HfNbO8Ti2 in Cm (+0.8% biaxial strain in the (100) plane) was studied in DFT-PBEsol, where its lattice parameter along the a axis equals 12.34 Å, its lattice parameter b equals 3.933 Å, its c-axis length equals 6.728 Å, its ρ equals 5.281 g/cc, its average nearest-neighbor distance equals 1.911 Å and its d_min(Hf–first shell) equals 1.986 Å.
Pd6GaAl in P4/mmm (at 1.5 GPa) was studied in DFT-PBEsol, where its lattice parameter along the a axis equals 3.841 Å, its c-axis length equals 7.701 Å, its ρ equals 10.75 g/cc, its average nearest-neighbor distance equals 2.712 Å and its average nearest-neighbor distance at the 12-coordinate Pd site equals 2.718 Å.
hcp Sn in P63/mmc (at 4.5 GPa) was studied in DFT (LDA), where its density of electronic states g(E) within roughly 0.2 eV on either side of the Fermi level equals 0.494 states/eV per atom.
Within DFT-PBE, Si8Ti5Zr3 in Pmm2 is found to have a d_max from Si to its first coordination shell of 3.265 Å.
Within PET-OMAD-S (machine-learned potential), Cd3HgSe5Zn in Cc is found to have a transverse acoustic velocity v_T in polycrystalline form of 1.666 km s⁻¹ and an elastic-constant Debye temperature T_D of 186.1 K.
Within DFT-PBEsol, HfZrO4 in Pc (+0.5% biaxial strain in the (001) plane) is found to have a CBM effective mass of 1.99 m_0.
PbF2 (lead fluoride) in Fm-3m (+2.4% biaxial strain in the (001) plane) was studied in vdW-DF, where its CBM effective mass equals 0.68 m_0.
GaInSeTe in Cm was studied in PBEsol+D3(BJ) (remark: doubtful: the gap is so narrow that the bands may be crossed or inverted), where its theoretical minimum direct band gap equals 0.387 eV.
Within DFT-PBEsol, Hf2O8SiTi in I-4m2 is found to have a directionally averaged hole effective mass (harmonic mean) of 5.385 m_0.
Within DFT-r2SCAN, rutile-type zirconia is found to have a volume per atom of 12.9 Å³/atom. In experiments on ZrO2 (P21/c), the volume is 11.74 Å³/atom (diffraction).
Within DFT-PBEsol, CCr2N3Ta2 in C2/m is found to have a formation energy per atom of -0.73 eV/atom.
Al4Ni2Ta3 in C222 was studied in DFT-PBEsol, where its ρ equals 9.323 g/cc, its average nearest-neighbor distance equals 2.548 Å, its lattice parameter along the a axis equals 4.865 Å, its lattice parameter b equals 8.387 Å, its c-axis length equals 6.706 Å and its d_avg (Ta site to first-shell neighbours) equals 2.798 Å.
rock-salt lithium bromide in Fm-3m was studied in PET-OMAD-S (machine-learned potential), where its volume per atom equals 19.8 Å³/atom. When LiBr (Fm-3m) is measured, the volume is 20.81 Å³/atom (diffraction).
Within PET-OMat-S (machine-learned potential), rock-salt aluminum antimonide is found to have a formation energy per atom of 0.08 eV/atom. Experiment gives AlSb (F-43m) a formation enthalpy of -50.4 kJ/mol (298 K).
Within PET-OMAD-S+D3(BJ) (machine-learned potential), theta-alumina in C2/m (+1.5% uniaxial strain along [010]) is found to have a volume per atom of 9.4 Å³/atom. Experiment gives unstrained Al2O3 (C2/m) a volume of 9.37 Å³/atom (diffraction).
Within vdW-DF-C09, Co7Mn in P4/mmm is found to have a density of electronic states g(E) within roughly 0.2 eV on either side of the Fermi level of 1.581 states/eV per atom, a spin polarisation in the vicinity of the Fermi level of -12.97 % and a maximum site-projected spin moment of 1.630 μ_B.
GaInSb2 in P3m1 (-3.6% uniaxial strain along [11-20]) was studied in DFT-PBEsol, where its volume per atom equals 30.8 Å³/atom.
Within DFT-PBE, AgCoCuIn in F-43m (at 10 GPa) is found to have a theoretical electronic band gap of 0.00 eV.
AlGe2La2Pt in Imm2 was studied in DFT-PBE (remark: without LO-TO splitting), where its highest phonon wavenumber at q = 0 (without LO–TO splitting) equals 334 1/cm.
HfZr2TiO8 in Pm (+1% uniaxial strain along [001], other dimensions held) was studied in DFT-PBEsol, where its strain energy per atom equals 0.659 meV atom⁻¹ and its σ (uniaxial, tension positive) equals 1.351 GPa.
Si6TaWZr in P2 was studied in PET-OMAD-S (machine-learned potential), where its bulk modulus B_0 equals 169 GPa.
Within SevenNet-0 (machine-learned potential), In2S2Te in I4_1md is found to have a formation energy per atom of -0.51 eV/atom.
Al4TeSeS2 in P3m1 was studied in PET-OMat-S+D3(BJ) (machine-learned potential), where its formation energy per atom equals -0.64 eV/atom.
Within DFT-PBE, RuFe3Si4 in R3 (+0.5% biaxial strain in the (0001) plane) (remark: doubtful: the gap is so narrow that the bands may be crossed or inverted) is found to have a theoretical minimum direct band gap of 0.193 eV.
Within DFT-r2SCAN, CNTa2W2 in P2/m (-1.5% uniaxial strain along [100]) is found to have a d_max from Ta to its first coordination shell of 2.150 Å and a ⟨ε_⊥⟩ of 0.588 %.
Cd3Se2Te2Zn in Cmm2 was studied in DFT-PBE, where its directionally averaged hole effective mass (harmonic mean) equals 0.137 m_0.
KNbO3 in Pm-3m was studied in DFT-PBE, where its volume per atom equals 13.0 Å³/atom. As measured, KNbO3 (P4mm) has a volume of 12.98 Å³/atom (diffraction).
Within DFT-PBEsol, NdFeO3 in Pm-3m (at 5 GPa) (remark: not the ground state) is found to have a lattice parameter along the a axis of 3.738 Å, a ρ of 7.891 g/cc, an average nearest-neighbor distance of 2.024 Å, a d_min(Nd–first shell) of 2.643 Å, a d_max from Nd to its first coordination shell of 2.643 Å and a relative volume change of -2.354 %. In the lab, NdFeO3 (perovskite, Pnma) at ambient pressure shows a density of 7.007 g/cm³ (from unit-cell volume).
Within DFT-PBE, CuGe3Te4 in Cmmm (+1.6% uniaxial strain along [001]) is found to have a density of electronic states g(E) within roughly 0.2 eV on either side of the Fermi level of 0.443 states/eV per atom, a strain energy per atom of 1.305 meV atom⁻¹ and a σ (uniaxial, tension positive) of 1.099 GPa.
Within DFT-r2SCAN, AlB2-type HfB2 in P6/mmm (-1.6% uniaxial strain along [0001]) is found to have a lowest zone-center optical phonon frequency (negative if imaginary) of 459.1 1/cm.
Pb2NbTiO6 in I4mm was studied in SevenNet-0 (machine-learned potential) (remark: without LO-TO splitting), where its highest phonon wavenumber at q = 0 (without LO–TO splitting) equals 650 1/cm.
β-zirconium was studied in CHGNet 0.3.0 (machine-learned potential), where its volume per atom equals 23.0 Å³/atom. In experiments on it, the volume is 23.72 Å³/atom (diffraction).